## MgHg3S4 in P-43m
PET-MAD-S 1.6 (machine-learned potential) results
volume per atom: 25.3 Å³/atom

## IrAlO4 in Cmmm, #65
SevenNet-l3i5 (machine-learned potential) results
Hill shear modulus: 95.38 GPa
Hill-averaged Young's modulus: 249.8 GPa
Poisson's ratio ν_H in the Hill approximation: 0.310
longitudinal sound velocity v_l (polycrystalline): 6.700 km/s
S-wave velocity of the polycrystalline material: 3.518 km/s
θ_D^el: 540.7 K

## dehydroxylated pyrophyllite (Al2Si4O11) in P-1, -0.75% uniaxial strain along [010]
r2SCAN+D3(BJ) results
minimum optical phonon frequency ω_min at the Γ point (imaginary modes negative): 72.52 cm-1

## Ga4AlInN4SbP in Cm, #8
GGA-PBEsol results
heat of formation: -0.20 eV per atom

## MgB2SeS3 in Cm, #8
HSE06+BSE results
RI at 589 nm (incl. excitons): 2.477

## RuIrCu in P4/nmm
r²SCAN results
density of states within about 0.2 eV of the Fermi energy: 0.725 states/eV per atom
Drude plasma energy ħω_p averaged over directions: 6.223 eV
Drude plasma frequency for light polarized in the basal plane: 6.825 eV
Drude plasma energy ħω_p along the c axis: 4.800 eV
product of resistivity and electron mean free path, averaged over directions: 7.074 10⁻¹⁶ Ω m²
product of resistivity and electron mean free path in the ab plane: 5.834 10⁻¹⁶ Ω m²

## Cd3Zn2Te5 in R3m, #160, uniaxial [11-20] strain of -1.5%
HSE results
calculated min. direct gap: 1.536 eV
ΔE vs. the undeformed cell: 1.122 meV per atom
σ_uniaxial (tensile > 0): -0.733 GPa
experimental value: Zn0.40Cd0.60Te (alloy, F-43m): band gap 1.84 eV (film, 4.5 K, exciton photoluminescence plus binding energy)

## LaInO in P4/nmm, #129
GGA-PBEsol results
volume per atom: 23.1 Å³/atom